formula & symmetry & case & method & theoretical minimum vertical band gap [eV] & experiment \\
\hline
RbAuSe & Cmcm & biaxially strained by +2.4% in the (100) plane & PW91 & 1.812 & - \\
epsilon-Bi2O3 & Pccn & - & HSE03 & 3.036 & Bi2O3 (β, tetragonal, P-421c): band gap = 2.58 eV \\
Pb$_{2}$HfSnO$_{6}$ & P4/mmm & - & r2SCAN+rVV10 & 2.962 & - \\
ordered AgTa$_{0.5}$Nb$_{0.5}$O$_{3}$ & R$\bar{3}$ & - & HSE06@PBE & 3.516 & - \\
Mg$_{3}$InGaO$_{6}$ & R3m & - & PBE & 2.047 & - \\
In2AlN3 & Cmc21 & - & r²SCAN & 1.257 & - \\
InB$_{2}$N$_{2}$P & P3m1 & - & PBE0 & 1.957 & - \\
BaCaAsI & Pmm2 & on the lattice of BaCaPI & HSE06 & 1.690 & - \\
alpha-CsPbI3 & Pm-3m & - & r²SCAN & 1.729 & - \\
ordered GeSe$_{0.5}$Te$_{0.5}$ & Pmn2$_{1}$ & - & GW (G₀W₀@PBEsol) & 0.879 & - \\
YSc$_{2}$N$_{3}$ & P4/mmm & biaxially strained by +1.5% in the (100) plane & HSE06 & 0.838 & - \\
InAg$_{7}$O$_{4}$ & P2/m & - & PBE & 0.911 & - \\
SnPb4SSe4 & I4mm & - & PBE0 & 0.960 & - \\
2H-CuAlO$_{2}$ & P6$_{3}$/mmc & biaxially strained by +1% in the (0001) plane & PBE+D4+U & 3.372 & - \\
Sn$_{3}$Se$_{2}$S$_{4}$ & P$\bar{1}$ & - & HSE06@PBE & 2.016 & - \\
WMoO6 & P21 & +1.12% shear strain between [100] and [010] & WC & 1.087 & - \\
beta-quartz SiO$_{2}$ & - & ε_[0001] = +1%, uniaxial & PBE & 6.088 & unstrained SiO2 (P42/mnm): optical gap = 8.75 eV (single crystal, 290 K, optical absorption threshold) \\
Si3Ge2C3 & Cmm2 & +0.75% biaxial strain in the (001) plane & mBJ & 0.241 & - \\
Bi$_{2}$Te$_{3}$ & - & nanosheet & HSEsol & 1.674 & - \\
ordered Ba$_{0.5}$Ca$_{0.5}$HfO$_{3}$ & P4/mmm & - & HSE06@PBE & 5.740 & - \\
ordered Ga$_{0.4}$In$_{0.2}$Al$_{0.4}$N & R3m & - & LDA & 2.348 & - \\
ordered Ge$_{0.25}$Si$_{0.75}$ & R3m & at 3 GPa & GW (G₀W₀@PBE) & 1.886 & - \\
Zn$_{2}$HfSiO$_{6}$ & R3 & - & PBE0@PBE & 6.316 & - \\
LaNaO$_{2}$ & R$\bar{3}$m & at the lattice parameters of LaCuO$_{2}$ & B3LYP & 3.450 & - \\